First-principles data

Calculations on the (110) surface of Ba5Ga4Se10 (space group Fmm2) with r2SCAN meta-GGA yield a surface energy γ of 0.37 J m⁻².

With r2SCAN meta-GGA, we obtain for Fe$_{4}$Co$_{3}$Si$_{3}$ (iron cobalt silicide) (space group #160) a largest atomic magnetic moment of 2.92 μ_B, a magnetization of 1.20 T, an absolute spin polarisation at the Fermi level of 100 % and a FM stabilisation energy against the most favourable competing order of 17 meV per magnetic atom.

With r²SCAN+rVV10, we obtain for BaNd$_{2}$Sc$_{2}$O$_{7}$ (barium neodymium scandium oxide) (space group #136) (remark: 4f moments left out) a net magnetization of 0.00 μ_B/atom.

Calculations on the Cu-Hf-Ga compound Cu$_{2}$HfGa (space group #225) with r²SCANh yield a theoretical energy gap of 0.00 eV.

Calculations on Ac$_{4}$Pt$_{3}$Te (actinium platinum telluride) (space group #194) with r2SCAN meta-GGA yield a mean atomic volume of 32.3 A^3/atom.

Calculations on Sc2Si2O7 (space group P-1) with r2SCAN meta-GGA yield a heat of formation of -3.37 eV per atom.

With r²SCAN+rVV10, we obtain for Y$_{5}$GeTe$_{5}$ (space group #12) a mean atomic volume of 30.8 A^3/atom.

With r²SCAN+rVV10, we obtain for La$_{5}$Sb$_{3}$ (lanthanum antimonide) (space group #193) a B$_{0}$ of 57 GPa.

With r2SCAN meta-GGA, we obtain for the (001) face of Sm(CO$_{3}$)(OH) (space group #19) a surface energy γ of 0.44 J m⁻².

With r²SCAN+rVV10, we obtain for the (110) face of Zn$_{2}$BeO$_{3}$ (zinc beryllium oxide) (space group #36) a surface energy γ of 1.48 J m⁻².

Calculations on the Fe-Pt compound Fe$_{3}$Pt$_{2}$ (space group #139) with r2SCAN meta-GGA yield a crystallographic density D$_{x}$ of 13.58 g/cc, an energy above the lowest-energy combination of other phases of 26 meV/atom, a cohesive energy per atom of 5.33 eV per atom and a density of states at the Fermi level of 0.55 per eV per atom.

Calculations on ZrCuSiAs (space group #129) with r2SCAN meta-GGA (remark: +1.78 eV on another face) yield a r2SCAN adsorption energy of H relative to that of Cl of 1.29 eV.

With r2SCAN meta-GGA, we obtain for the (201) face of Hf$_{8}$N$_{5}$ (hafnium nitride) (space group #115) (remark: on the first side of (201), next to Hf) a dissociation barrier of adsorbed H$_{2}$O (r2SCAN) of 0.20 eV, a r2SCAN transition-state energy for H$_{2}$O dissociation of -1.245 eV and a final-state energy for H$_{2}$O dissociation onto adjacent sites (r2SCAN) of -4.03 eV.

With HSE06+D3, we obtain for BaCdAsH (space group #129) a theoretical energy gap of 1.31 eV.

With r2SCAN meta-GGA, we obtain for YSeF (space group #63) a mean atomic volume of 21.9 A^3/atom. When YSeF (Pnma) is measured, the volume is 21.28 Å³/atom (diffraction).

With RPA, on RPBE's structures, we obtain for the (0001) face of Rh-Cu compound RhCu$_{2}$ (space group #164) an E$_{ads}$(H) from the RPA of -0.42 eV, a RPA adsorption energy of CO of -0.70 eV and an E$_{ads}$(H) − E$_{ads}$(CO) (RPA) of 0.28 eV.